DFT results

MACE-MPA-0 (machine-learned potential) run on Ga3AlAs2Sb2 (R3m), +2.25% (0001) biaxial strain finished: volume = 27.7 Å³/atom
SevenNet-0 (machine-learned potential) run on FePt2Ni (P4/mmm), +2% uniaxial strain along [001] finished: volume = 13.6 Å³/atom
AM05 run on HfZr3O8 (P-4m2) finished: volume = 11.1 Å³/atom
DFT-PBEsol run on Fe4Co5Pt (Cmmm), under uniaxial strain of +1% in the [001] direction finished: volume = 11.5 Å³/atom
PET-OMat-S (machine-learned potential) run on ZrMo2Nb2N5 (Imm2) finished: volume = 11.0 Å³/atom
rigid-ion Morse (force field) run on zirconium silicate (P63mc) finished: volume = 24.4 Å³/atom; vs experiment: ZrSiO4 (I41/amd): volume 10.90 Å³/atom (diffraction)
DFT-PBEsol run on Li5Cl4Br (Immm), at 5 GPa finished: volume = 15.1 Å³/atom
DFT (LDA) run on Ca3Mg (Fm-3m) finished: volume = 32.6 Å³/atom
DFT-PBE run on GeSi3 (P3m1), -1.2% biaxial strain in the (0001) plane finished: volume = 20.8 Å³/atom
DFT-PBE run on Sn3Ge3Si4 (Imm2), +0.75% uniaxial strain along [010] finished: volume = 25.8 Å³/atom
DFT-PBE run on Mg3ZnF8 (Immm) finished: volume = 11.8 Å³/atom
DFT-PBE run on ZrGa2-type TiAl2, under uniaxial strain of +2% in the [010] direction finished: volume = 16.1 Å³/atom; vs experiment: unstrained TiAl2 (Cmmm): volume 16.09 Å³/atom (diffraction)
DFT-PBEsol run on La2RuAlO6 (P4/mmm), at 12 GPa finished: volume = 10.9 Å³/atom
DFT-PBEsol run on marcasite-type iron diphosphide finished: volume = 12.4 Å³/atom
SevenNet-0 (machine-learned potential) run on CoNi7Ge4Si4 (Pm), +1% (010) biaxial strain finished: volume = 12.9 Å³/atom
AM05 run on CaAl2ZrO6 (P4/mmm) finished: volume = 9.8 Å³/atom
SCAN run on 2H-SiGe finished: volume = 21.3 Å³/atom
DFT-PBEsol run on Ge3Si5 (Cm) finished: volume = 21.0 Å³/atom
PW91 run on paraelectric lithium niobate finished: volume = 10.9 Å³/atom; vs experiment: volume 10.29 Å³/atom (diffraction)
GFN1-xTB (tight binding) run on Si2GeSn (P-4m2) finished: volume = 24.9 Å³/atom
PET-OMat-S (machine-learned potential) run on Mn3S4 (Fd-3m) (remark: not the ground state) finished: volume = 18.6 Å³/atom
DFT-PBEsol run on rock-salt hafnium nitride (Fm-3m), under uniaxial strain of -3% in the [001] direction finished: volume = 11.2 Å³/atom; vs experiment: unstrained HfN (Fm-3m): volume 11.53 Å³/atom (diffraction)
DFT-r2SCAN run on LiPtGa2 (Fm-3m) finished: volume = 14.2 Å³/atom; vs experiment: volume 13.87 Å³/atom (diffraction)
DFT-PBEsol run on cubic K2AgSbCl6, at p = 4 GPa finished: volume = 26.0 Å³/atom